Calculated properties

Within r2SCAN, Au₂ZrAl [Fm3̄m, no. 225] is found to have a heat of formation of -0.59 eV per atom.

Within r2SCAN, TaCuSi [Pnma, no. 62] is found to have a heat of formation of -0.42 eV per atom.

RbSbSe₂ [C2/c, no. 15] was studied in r²SCAN+rVV10, where its heat of formation equals -0.80 eV per atom.

MgIn2GeN4 [I-42m] was studied in r2SCAN, where its heat of formation equals -0.37 eV per atom.

Within r2SCAN, Fe4Co5 [I4/mmm] is found to have a heat of formation of -0.20 eV per atom.

Cu₈Sn₃WSe₄S₈ [Cm, no. 8] was studied in r2SCAN, where its heat of formation equals -0.35 eV per atom.

CeTeO₅ [C2/c, no. 15] was studied in r2SCAN, where its heat of formation equals -2.15 eV per atom.

Within r2SCAN, TiCu₃Al [P2₁/m, no. 11] is found to have a heat of formation of -0.18 eV per atom.

Within r2SCAN, Pt₂Cu₃ [R3̄m, no. 166] is found to have a heat of formation of -0.14 eV per atom.

Ta₅Ge₃ [P6₃/mcm, no. 193] was studied in r2SCAN, where its heat of formation equals -0.32 eV per atom.

Ca₃La₂Ag₂ZrF₁₈ [P3, no. 143] (nonmagnetic calculation) was studied in PBE0, where its heat of formation equals -3.68 eV per atom.

Measurements on ThC2 (C2/c) find a formation enthalpy of -117.2 kJ/mol, or -0.4049 eV/atom (monoclinic, 298 K). Within r²SCAN+rVV10, α-ThC₂ is found to have a heat of formation of -0.40 eV per atom.

Ba₅Gd₈Co₄O₂₁ [I4/m, no. 87] was studied in r²SCAN+U, where its heat of formation equals -3.07 eV per atom.

MnGa [R3̄m, no. 166] was studied in r2SCAN, where its heat of formation equals -0.17 eV per atom.

Within r2SCAN, Ni₃Si₄ [R3̄m, no. 166] is found to have a heat of formation of -0.37 eV per atom.

Within HSEsol, α-Sr₂VO₄ is found to have a heat of formation of -3.00 eV per atom.

Experiment gives Zn2Te3O8 (C2/c) a formation enthalpy of -1722 kJ/mol (powder, 298.15 K, acid-solution calorimetry in 5 N HCl). Zn2Te3O8 [C2/c] was studied in HSE06+D3, where its heat of formation equals -1.20 eV per atom.

Ti₂Ta₃Mo₄ [P3̄m1, no. 164] was studied in r2SCAN, where its heat of formation equals -0.12 eV per atom.

Within HSEsol, PbMg₈Hg₈Cd₁₅Se₃₂ [P4̄, no. 81] is found to have a heat of formation of -0.77 eV per atom.

Within r2SCAN, Ti₃RhN [Cmcm, no. 63] is found to have a heat of formation of -1.21 eV per atom.

Sc₂TiO₅ [C2/m, no. 12] was studied in r²SCAN+rVV10, where its heat of formation equals -3.68 eV per atom.

Within r2SCAN, Lu3Si4 [Immm] is found to have a heat of formation of -0.71 eV per atom.

BiInSe [Pnma, no. 62] was studied in HSE06, where its heat of formation equals -0.43 eV per atom.

Measurements on Nb3Al (Pm-3n) find a formation enthalpy of -77 kJ/mol (powder, 298 K, Knudsen effusion vapour pressure). Within r2SCAN, Cr3Si-type Nb₃Al is found to have a heat of formation of -0.22 eV per atom.